Calculated properties

Calculations on CrRu2Rh6 (C2/m) (-1.2% equibiaxial strain in (001)) with SevenNet-0 (machine-learned potential) yield an average volume per atom of 13.9 A^3/atom.
With r2SCAN+D3(BJ), we obtain for MoS2 (R-3m) an average volume per atom of 17.7 A^3/atom. As measured, MoS2 (R3m) has a volume of 17.68 Å³/atom (diffraction).
With MACE-MPA-0 (machine-learned potential), we obtain for LiBaAgHfS4 (P-42c) an average volume per atom of 25.0 A^3/atom.
With MACE-MPA-0 (machine-learned potential), we obtain for Mg2LaBiO6 (R3) (R3 site ordering, fraction of unlike pairs = 25%) an average volume per atom of 13.1 A^3/atom.
Calculations on Pb4Sb6S13 (P1) (1.5 GPa) with r2SCAN+rVV10 yield an average volume per atom of 23.9 A^3/atom. As measured, Pb4Sb6S13 (P1) at ambient pressure has a volume of 25.01 Å³/atom (diffraction).
Calculations on RbPH (P1) with HSE yield an average volume per atom of 29.2 A^3/atom.
With GGA-PBEsol, we obtain for ZrTi2MoZn2 (Cmmm) (uniaxial strain ∥ [001]: +3%) an average volume per atom of 16.2 A^3/atom.
Calculations on Na3TeF (Pm-3m) with PET-MAD-S 1.6+D3(BJ) (machine-learned potential) yield an average volume per atom of 19.3 A^3/atom.
Calculations on Ag2Au6BiSb (C2) with PET-OMAD-S (machine-learned potential) yield an average volume per atom of 18.7 A^3/atom.
Calculations on ordered Ga0.2Al0.8As (I-4m2) with r²SCAN yield an average volume per atom of 22.8 A^3/atom.
With r²SCAN, we obtain for PdAu2 (C2/m) (uniaxial strain ∥ [010]: -2.4%) an average volume per atom of 16.6 A^3/atom.
With GGA-PBEsol, we obtain for Sr2GaSe4 (P2_1/c) an average volume per atom of 26.7 A^3/atom.
Calculations on Hf3NbN (Pm-3m) with r2SCAN+rVV10 yield an average volume per atom of 17.4 A^3/atom.
Calculations on TaHf2P3 (Immm) (at 3 GPa) with GGA-PBEsol yield an average volume per atom of 16.5 A^3/atom.
With GGA-PBEsol, we obtain for MnSn2 (I4/mcm) (uniaxial strain ∥ [001]: +0.8%) an average volume per atom of 18.8 A^3/atom. Measurements on unstrained MnSn2 (I4/mcm) find a volume of 19.94 Å³/atom (157 K, diffraction).
With r²SCAN, we obtain for Lu2AlNbO7 (Cm) an average volume per atom of 14.2 A^3/atom.
Calculations on V4WC4O (R-3m) with HSEsol yield an average volume per atom of 9.0 A^3/atom.
Calculations on C2H12F6N6Ti (C2/m) (-1.2% biaxial strain in the (001) plane) with SevenNet-0+D3(BJ) (machine-learned potential) yield an average volume per atom of 9.8 A^3/atom.
Calculations on MgGa2GeN4 (I-42m) with MACE-MPA-0+D3(BJ) (machine-learned potential) yield an average volume per atom of 11.6 A^3/atom.
With GGA-PBEsol, we obtain for HgPtF6 (R-3) an average volume per atom of 14.2 A^3/atom.
Calculations on BaSrO2 (P-3m1) with MACE-MPA-0 (machine-learned potential) yield an average volume per atom of 19.6 A^3/atom.
Calculations on WPt2Se4Te2 (Cm) with rev-vdW-DF2 yield an average volume per atom of 23.6 A^3/atom.
With r²SCAN, we obtain for Ti2PtAl3 (P6_3/mmc) an average volume per atom of 15.7 A^3/atom.
With r²SCAN, we obtain for Mg4PtCu3 (P4/mmm) an average volume per atom of 15.3 A^3/atom.
Calculations on Ba3ZrTi2O9 (Pmm2) with MACE-MPA-0 (machine-learned potential) yield an average volume per atom of 14.2 A^3/atom.
With PET-MAD-S 1.6+D3(BJ) (machine-learned potential), we obtain for Li2O (Pnma) (-1.5% uniaxial strain along [001]) an average volume per atom of 7.2 A^3/atom. In experiments on unstrained Li2O (Fm-3m), the volume is 8.23 Å³/atom (diffraction).
Calculations on TiNb4 (I4/m) (1.5 GPa) with PET-OMat-S (machine-learned potential) yield an average volume per atom of 17.9 A^3/atom.
Calculations on Cd7HgS6Se2 (P3m1) with HSE yield an average volume per atom of 26.5 A^3/atom.
Calculations on FeRh2S4 (P-1) (+2% uniaxial strain along [001]) with GGA-PBEsol yield an average volume per atom of 14.8 A^3/atom.
With HISS+SOC, we obtain for Sc3Pd2In4 (P-6) an average volume per atom of 20.3 A^3/atom.
With Stillinger-Weber (force field), we obtain for HgZn5S5Se (P3m1) an average volume per atom of 21.2 A^3/atom.
With rev-vdW-DF2, we obtain for A7 P an average volume per atom of 16.1 A^3/atom. When P (Cmce) is measured, the volume is 19.03 Å³/atom (293 K, diffraction).